DFT results

Calculations on In3Al2As3P2 in R3m with PBEsol yield a mean atomic volume of 24.9 Å³/atom. Calculations on CsKRb2Mg4P4 in I4mm (+2% biaxial strain in the (100) plane) with LDA yield a mean atomic volume of 26.5 Å³/atom. Calculations on LaScGa2 in P4/mmm (+0.5% uniaxial strain along [001]) with HSE06 yield a mean atomic volume of 22.6 Å³/atom. Calculations on Cd4SSeTe2 in Pmm2 with HSE06 yield a mean atomic volume of 24.8 Å³/atom. With CHGNet 0.3.0 (machine-learned potential), we obtain for La2CN2O2 in P-3m1 a mean atomic volume of 16.8 Å³/atom. With vdW-DF-C09, we obtain for V2ZnN in R-3m a mean atomic volume of 11.4 Å³/atom. With HSE06, we obtain for wolfram (W) in Cccm a mean atomic volume of 16.3 Å³/atom. In the lab, W (Im-3m) shows a volume of 15.85 Å³/atom (298 K, diffraction). With PBEsol, we obtain for HgSc4As4S in R3m a mean atomic volume of 27.2 Å³/atom. With rVV10, we obtain for Sc2B in P-3m1 a mean atomic volume of 19.4 Å³/atom. With rVV10, we obtain for Sn4Te4SSe3 in Cm a mean atomic volume of 29.1 Å³/atom. Calculations on TiWP in Pmmn with MACE-MPA-0 (machine-learned potential) yield a mean atomic volume of 15.0 Å³/atom. With LDA, we obtain for AgCu2Al in I4/mmm a mean atomic volume of 13.0 Å³/atom. Calculations on Pd3FeZn2 in P4/mmm with r2SCAN yield a mean atomic volume of 13.9 Å³/atom. With HSE06, we obtain for Ba2AuO3 in Immm a mean atomic volume of 18.4 Å³/atom. Calculations on Sn6SiO8 in F-43m with MACE-MPA-0 (machine-learned potential) yield a mean atomic volume of 19.0 Å³/atom. Measurements on Sn6SiO8 (P63mc) find a volume of 18.77 Å³/atom (diffraction). Calculations on LaPt5P in P4/mmm with HISS+SOC yield a mean atomic volume of 16.9 Å³/atom.